BLYP predicts that trigonal BaLaPt$_2$Zn$_2$ [No. 164] has a calculated electronic band gap of 0.0 eV. DFT (PBEsol) predicts that hexagonal MgCuAl [No. 189] (remark: without LO-TO splitting) has an ω$_{max}$(Γ) of 330 cm⁻¹. WC gives orthorhombic ordered Ge$_{0.5}$Si$_{0.5}$O$_2$ [No. 65] an average volume per atom of 9 Å^3/atom. DFT (PBEsol) gives orthorhombic ordered Fe$_2$Ga$_{0.5}$Al$_{0.5}$Sn [No. 47] an average volume per atom of 13 Å^3/atom. When unstrained Mg3BN3 (P63/mmc) is measured, the volume is 12.46 Å³/atom (diffraction). DFT (PBEsol) predicts that hexagonal Mg$_3$BN$_3$ [No. 194] ([1$\bar{1}$00] axis strained uniaxially by -1.5%) has an average volume per atom of 12 Å^3/atom. DFT (PBEsol) gives cubic ordered Mg$_{0.25}$Hg$_{0.75}$Se [No. 215] (remark: without LO-TO splitting) an ω$_{max}$(Γ) of 268 cm⁻¹. Experiment gives V3N (hexagonal) a density of 5.98 g/cm³. r2SCAN meta-GGA gives hexagonal V$_3$N [No. 182] a volumetric mass density of 6.098 g/cc, a mean nearest-neighbour (NN) spacing of 1.958 Å, a unit-cell edge length a of 4.802 Å, a c of 4.550 Å and a mean bond length between the V site and its 2 nearest neighbours of 1.958 Å. G0W0+BSE gives orthorhombic SrZrO$_3$ [No. 62] (under biaxial strain of +2% in the (001) plane) a refractive index at λ = 589 nm from the Bethe–Salpeter equation of 2.145. DFT (PBEsol) gives orthorhombic CaIrPd [No. 74] a polycrystalline longitudinal sound velocity of 4.681 km s⁻¹, an aggregate shear-wave velocity V$_S$ of 2.474 km s⁻¹ and a Θ$_D$ (elastic) of 315.1 K. PET-OMat-S (machine-learned potential) gives tetragonal ordered Rb$_{0.5}$K$_{0.5}$MgP [No. 99] an average volume per atom of 26 Å^3/atom. r2SCAN meta-GGA gives tetragonal V$_8$Pd [No. 139] (under an applied pressure of 1.5 GPa) a relative volume change of -0.743 %. SOGGA11-X predicts that Au2HPS4 [P1] (+1% biaxial strain in the (001) plane) has a calculated lowest direct bandgap of 5.014 eV. r²SCAN+D3(BJ)-ATM gives monoclinic Hf$_2$ZrTe$_5$Se [No. 8] an average volume per atom of 30 Å^3/atom. r²SCAN-L predicts that D019 MoIr$_3$ (under biaxial strain of +1.5% in the (0001) plane, other dimensions fixed) has an average DOS within approximately ±0.2 eV of the Fermi level of 0.680 states/eV per atom, an E(ε) − E(0) of 14.43 meV atom⁻¹ and a mean in-plane normal stress in the tension-positive convention of 10.69 GPa. DFT (PBEsol) gives orthorhombic WVGeSi$_3$ [No. 38] a ΔE$_f$ of -0.4 eV/atom. When Na2S5 (Pnma) is measured, the formation enthalpy is -410 kJ/mol (298.15 K). DFT-LDA predicts that Na2S5 [C2/m] (remark: doubtful: it includes the strain energy of another functional's geometry) has a ΔE$_f$ of -0.6 eV/atom. DFT (PBEsol) predicts that orthorhombic VFeRhPt [No. 47] (remark: doubtful) has an average DOS within approximately ±0.2 eV of the Fermi level of 0.575 states/eV per atom, an average Fermi velocity of 3.569 10⁵ m/s, a spin polarisation near the Fermi level of -49.88 %, a modulus of rigidity (Hill average) of 144.9 GPa, an aggregate Young's modulus Y (VRH) of 361.8 GPa and a largest on-site spin moment of 2.499 μ_B. DFT (PBEsol) predicts that trigonal LuGa$_3$Al$_2$ [No. 164] has a frequency of the lowest Γ-point optical mode (negative values denote imaginary frequencies) of 75.06 cm⁻¹, a phonon contribution to the basal-plane electrical resistivity at 300 K of 13.62 μΩ-cm, an e-ph resistivity at 300 K (I ∥ c) of 24.48 μΩ-cm, an electron-phonon coupling strength λ of 0.317 and an electron MFP at 300 K of 14.53 nm. rVV10 gives Sn3S4Se2 [P3m1] a stiffness matrix element C13 of 17.92 GPa, a stiffness matrix element C33 of 32.78 GPa, a stiffness matrix element C44 of 9.70 GPa and a Voigt-Reuss-Hill Poisson ratio ν$_{VRH}$ of 0.272. PET-OMAD-S (machine-learned potential) gives Nb5Hf [C2/m] a frequency of the lowest Γ-point optical mode (negative values denote imaginary frequencies) of 85.54 cm⁻¹. HSE06 hybrid DFT predicts that orthorhombic CoPtAl$_2$ [No. 26] has a calculated electronic band gap of 0.0 eV. HSE03 gives trigonal Sr$_3$Ti$_2$ZrO$_9$ [No. 164] (under biaxial strain of +2.4% in the (0001) plane, other dimensions fixed) a calculated electronic band gap of 3.2 eV. r2SCAN meta-GGA predicts that Hf2TiNbN4 [P3m1] has an average DOS within approximately ±0.2 eV of the Fermi level of 0.375 states/eV per atom. Experiment gives unstrained SiC (8-layer polytype, P63mc) a volume of 10.34 Å³/atom (diffraction). PET-OMat-S (machine-learned potential) gives 8H-SiC [No. 186] (under biaxial strain of -0.5% in the (0001) plane) an average volume per atom of 10 Å^3/atom.